Calculated properties

PBEsol+SOC run on Gd₃Cu₂AgO₆ in C2/m finished: directional harmonic mean hole mass ⟨1/m_h*⟩⁻¹ = 1.450 mₑ, maximum site-projected spin moment = 6.718 Bohr magnetons, maximum on-site orbital magnetic moment (absolute value) = 0.020 Bohr magnetons
MS-PBEl run on ordered Ge₀.₃₇₅Si₀.₆₂₅ in R3m finished: ΔH_f = 0.0 eV atom⁻¹
DFT-r2SCAN run on BaGeF₄ in Amm2 finished: lowest ω_opt(Γ) (< 0 if imaginary) = 59.40 cm⁻¹, relative permittivity ε_r (electronic contribution, averaged over directions) = 2.509, n_∞ (orientational average) = 1.584
DFT-r2SCAN run on SrBiS2Cl in C2/m finished: cell length a = 13.98 Å, lattice parameter b = 4.111 Å, cell length c = 10.23 Å, ρ = 4.478 g cm⁻³, average nearest-neighbour interatomic distance = 2.734 Å, conventional unit cell angle β = 91.72 degrees
r2SCAN+SOC run on L12-ordered Fe₃Pt, -2.4% biaxial strain in the (110) plane finished: DOS within ~0.2 eV of E_F = 0.762 states/eV per atom, maximum site-projected spin moment = 3.046 Bohr magnetons, maximum on-site orbital magnetic moment (absolute value) = 0.088 Bohr magnetons; vs experimental value: unstrained Fe3Pt (Pm-3m): ordered moment 2.7 μB (for Fe)
DFT-HSE06 run on ordered Ga₀.₇₅Al₀.₂₅N in Pm (remark: doubtful) finished: ΔH_f = -0.8 eV atom⁻¹
PET-OMat-S (machine-learned potential) run on L10 TaIr finished: ΔH_f = -0.6 eV atom⁻¹
WC run on Cs₂K₂ZnP₂ in R-3m, +0.75% biaxial strain in the (11-20) plane finished: calculated E_g (direct) = 1.327 eV
mTASK run on NaInSnF₆ in P312, -0.5% biaxial strain in the (0001) plane finished: calculated band-gap energy = 5.7 eV
DSH run on PSe₂ in C2 finished: calculated E_g (direct) = 2.288 eV
DFT-PBEsol run on LiYRhSb in F-43m finished: average volume per atom = 18 Å^3/atom
DFT-r2SCAN run on NbIrSi in F-43m, on the lattice of NbCoSi finished: average nearest-neighbour interatomic distance = 2.423 Å, average of the 8 shortest interatomic distances from the Ir site = 2.423 Å